Computed values

| formula | symmetry | case | functional | remark | result | lab value |
|---|---|---|---|---|---|---|
| BaPtN | P4$_2$/mmc | +6.75% shear strain between [100] and [001] | BEEF-vdW | - | density of states within about 0.2 eV of the Fermi level 0.330 states/eV per atom; energy relative to the unstrained cell 9.318 meV/atom; shear stress 2.048 GPa | - |
| URh2Ge2 | P4/nmm | - | DFT-LDA | not the ground state | density of states within about 0.2 eV of the Fermi level 2.080 states/eV per atom; spin polarisation near the Fermi level 63.28 %; largest spin moment on one atom 1.536 μB | - |
| infinite-layer YNiO$_2$ | - | - | DFT (PBEsol) | - | density of states within about 0.2 eV of the Fermi level 0.318 states/eV per atom; mean Fermi velocity 5.003 10⁵ m/s; spin polarisation near the Fermi level -6.90 %; shear modulus (Hill average) 81.08 GPa; Young's modulus (Hill average) 211.9 GPa; elastic constant C11 405.9 GPa | - |
| bismuth | Pnma | at 4 GPa | optPBE-vdW | doubtful | density of states within about 0.2 eV of the Fermi level 0.426 states/eV per atom | - |
| V3Ru2 | P4/mmm | - | r²SCAN+rVV10 | - | density of states within about 0.2 eV of the Fermi level 1.059 states/eV per atom | - |
| tantalum disilicide | Cmcm | - | DFT (PBEsol) | - | density of states within about 0.2 eV of the Fermi level 0.422 states/eV per atom; shear modulus (Hill average) 69.25 GPa; Young's modulus (Hill average) 183.0 GPa; Poisson's ratio (Hill average) 0.322; longitudinal speed of sound in a polycrystal 5.437 km/s; transverse speed of sound in a polycrystal 2.788 km/s | TaSi2 (P6222): Poisson's ratio 0.1892 (single crystal, resonant ultrasound spectroscopy); TaSi2 (P6422): shear modulus 151 GPa (295 K, resonant ultrasound spectroscopy), Young's modulus 359 GPa (295 K, resonant ultrasound spectroscopy) |
| CrRu2MoN4 | P3m1 | - | DFT (PBEsol) | - | density of states within about 0.2 eV of the Fermi level 0.664 states/eV per atom | - |
| Nb$_3$WAl$_2$B$_2$ | P3m1 | - | HSE06 hybrid DFT | - | density of states within about 0.2 eV of the Fermi level 0.316 states/eV per atom | - |
| V$_2$MnS$_4$Se$_2$ | P3m1 | - | DFT-LDA | - | density of states within about 0.2 eV of the Fermi level 0.750 states/eV per atom; spin polarisation near the Fermi level 10.53 %; largest spin moment on one atom 1.074 μB | - |
| Ti2FePtCo2Al2 | P-4m2 | - | WC | - | density of states within about 0.2 eV of the Fermi level 0.496 states/eV per atom; spin polarisation near the Fermi level 34.53 %; largest spin moment on one atom 0.832 μB | - |
| Mn3Si | Fm-3m | -0.5% biaxial strain in the (001) plane | DFT-LDA | - | density of states within about 0.2 eV of the Fermi level 1.242 states/eV per atom; mean Fermi velocity 1.693 10⁵ m/s; spin polarisation near the Fermi level 50.14 %; largest spin moment on one atom 1.731 μB | unstrained Mn3Si (DO3, Fm-3m): ordered moment 1.7 μB (for Mn, B site, neutron diffraction) |
| La4PtSe3 | Cmmm | +0.5% uniaxial strain along [010] | DFT (PBEsol) | - | density of states within about 0.2 eV of the Fermi level 0.648 states/eV per atom; energy relative to the unstrained cell 0.220 meV/atom; uniaxial stress, positive in tension 0.588 GPa | - |
| InTaNi$_2$ | P4/mmm | - | r²SCAN+rVV10 | - | density of states within about 0.2 eV of the Fermi level 0.521 states/eV per atom; mean Fermi velocity 4.153 10⁵ m/s | - |
| Ti$_3$TaAl$_2$C$_2$ | P3m1 | +0.75% biaxial strain in the (10-10) plane | r2SCAN meta-GGA | - | density of states within about 0.2 eV of the Fermi level 0.345 states/eV per atom; energy relative to the unstrained cell 1.697 meV/atom; mean in-plane stress, positive in tension 2.681 GPa | - |
| Sn2HgBi2 | I4/mmm | - | r²SCAN+SOC | - | density of states within about 0.2 eV of the Fermi level 0.368 states/eV per atom | - |
| SbBTe | R$\bar{3}$m | - | HSE06 hybrid DFT | - | density of states within about 0.2 eV of the Fermi level 0.352 states/eV per atom | - |
| WRhNi$_2$ | I4/mmm | -1.5% biaxial strain in the (100) plane | AM05 | doubtful: the average over energy may be far from the value at the Fermi level itself, and can even change the other way | density of states within about 0.2 eV of the Fermi level 0.701 states/eV per atom | - |
| Hf$_4$Ru$_5$Zn | P4/mmm | - | HSE06 hybrid DFT | - | density of states within about 0.2 eV of the Fermi level 0.269 states/eV per atom; shear modulus (Hill average) 113.4 GPa; Young's modulus (Hill average) 287.3 GPa; elastic constant C11 403.6 GPa; elastic constant C12 115.3 GPa; elastic constant C13 104.2 GPa | - |
| Fe$_2$Pd$_6$CuAg | Cm | - | DFT-LDA | - | density of states within about 0.2 eV of the Fermi level 0.687 states/eV per atom; spin polarisation near the Fermi level -46.91 %; largest spin moment on one atom 3.070 μB | - |
| Y2AuAg3 | P4mm | - | DFT-LDA | - | density of states within about 0.2 eV of the Fermi level 0.392 states/eV per atom | - |
| TaCdCu | P4/nmm | - | DFT (PBEsol) | - | density of states within about 0.2 eV of the Fermi level 0.566 states/eV per atom | - |
| PbSnZnSe$_3$ | I4mm | - | r²SCAN+rVV10 | doubtful: the average over energy may be far from the value at the Fermi level itself, and can even change the other way | density of states within about 0.2 eV of the Fermi level 0.096 states/eV per atom | - |
| PdCuSn4 | P4/mmm | +0.75% uniaxial strain along [001] | DFT (PBEsol) | - | density of states within about 0.2 eV of the Fermi level 0.349 states/eV per atom; energy relative to the unstrained cell 0.277 meV/atom; uniaxial stress, positive in tension 0.565 GPa | - |
| Au$_4$Ga$_3$Bi$_3$ | P3m1 | +1% biaxial strain in the (0001) plane | DFT-LDA | - | density of states within about 0.2 eV of the Fermi level 0.403 states/eV per atom | - |